DFT results

moganite (silicon dioxide) (space group C2/c) / DFT-PBEsol / calculated min. direct gap 5.900 eV [expt.: SiO2 (P42/mnm): optical gap = 8.75 eV (single crystal, 290 K, optical absorption threshold)]
zinc-blende MgSe (space group F-43m), at 1.5 GPa / DFT (LDA) / calculated min. direct gap 2.666 eV [expt.: MgSe (zinc blende, F-43m) at ambient pressure: band gap = 4.05 eV (300 K)]
SnLiNaF₆ (space group P312), on the lattice of NaLiTiF6 / DFT-HSE06 / calculated min. direct gap 7.917 eV
Pb₂Sn₂S₂TeSe (space group Pm) / DFT (LDA) / calculated min. direct gap 0.704 eV